{"compound": "AlInGa2O6", "space_group": "P-3m1", "method": "DFT-PBEsol", "lowest optical phonon at the zone centre (negative if imaginary) [cm⁻¹]": 97.10, "mean electronic relative permittivity": 4.130, "long-wavelength refractive index (mean over directions)": 2.032, "birefringence (extraordinary less ordinary index)": 0.015}
{"compound": "ScAgOS", "space_group": "I4̄m2", "method": "SevenNet-l3i5 (machine-learned potential)", "lowest optical phonon at the zone centre (negative if imaginary) [cm⁻¹]": -298.1}
{"compound": "ordered Hg₀.₅Zn₀.₅Te", "space_group": "P4̄m2", "system": "uniaxial strain ∥ [001]: -3%", "method": "Stillinger-Weber (force field)", "lowest optical phonon at the zone centre (negative if imaginary) [cm⁻¹]": 63.04}
{"compound": "calcium titanium oxide CaTiO₃", "space_group": "P4mm", "expt.": "CaTiO3 (Pnma): electronic permittivity 6 (300 K); CaTiO3 (perovskite, Pnma): size of the birefringence 0.017 (at 589 nm); CaTiO3 (perovskite, orthorhombic, Pnma): refractive index 2.4 (at 589 nm, mean index)", "method": "DFT-r2SCAN", "lowest optical phonon at the zone centre (negative if imaginary) [cm⁻¹]": 142.9, "mean electronic relative permittivity": 4.957, "long-wavelength refractive index (mean over directions)": 2.226, "birefringence (extraordinary less ordinary index)": -0.111}
{"compound": "ordered Ba₀.₅Ca₀.₅TiO₃", "space_group": "I4̄2m", "system": "constrained to the SrCaTi₂O₆ lattice", "method": "SevenNet-0 (machine-learned potential)", "lowest optical phonon at the zone centre (negative if imaginary) [cm⁻¹]": -90.11}
{"compound": "ordered CdS₀.₄Se₀.₂Te₀.₄", "space_group": "I4̄m2", "method": "Stillinger-Weber (force field)", "lowest optical phonon at the zone centre (negative if imaginary) [cm⁻¹]": 50.23}
{"compound": "aluminum copper oxide AlCuO₂", "space_group": "P6₃/mmc", "system": "constrained to the ScCuO₂ lattice", "expt.": "unstrained AlCuO2 (R-3m): electronic permittivity 3.6 (single crystal, along c, refractive index from interference fringes)", "method": "DFT-PBE", "lowest optical phonon at the zone centre (negative if imaginary) [cm⁻¹]": 76.87, "mean electronic relative permittivity": 5.091, "long-wavelength refractive index (mean over directions)": 2.256}
{"compound": "MnPdNi₆ intermetallic", "space_group": "P4/mmm", "method": "PET-OMat-S (machine-learned potential)", "lowest optical phonon at the zone centre (negative if imaginary) [cm⁻¹]": 130.4}
{"compound": "ordered InGa₀.₅Al₀.₅O₃", "space_group": "P6̄m2", "system": "uniaxial strain ∥ [0001]: +0.75%", "method": "DFT-PBEsol", "lowest optical phonon at the zone centre (negative if imaginary) [cm⁻¹]": 86.39, "mean electronic relative permittivity": 4.243, "long-wavelength refractive index (mean over directions)": 2.060, "birefringence (extraordinary less ordinary index)": -0.019}
{"compound": "NiZnSn₂ intermetallic", "space_group": "P3̄m1", "system": "at 7.5 GPa", "method": "DFT-PBEsol", "lowest optical phonon at the zone centre (negative if imaginary) [cm⁻¹]": 142.7}
{"compound": "LiCu₂ intermetallic", "space_group": "P6/mmm", "method": "PET-OMat-S (machine-learned potential)", "lowest optical phonon at the zone centre (negative if imaginary) [cm⁻¹]": -80.24}
{"compound": "Co₂Al₃ intermetallic", "space_group": "R3̄m", "method": "EAM (force field)", "remark": "doubtful: it relaxed to a cell whose proportions differ from the given one's by over 8%", "lowest optical phonon at the zone centre (negative if imaginary) [cm⁻¹]": 70.97}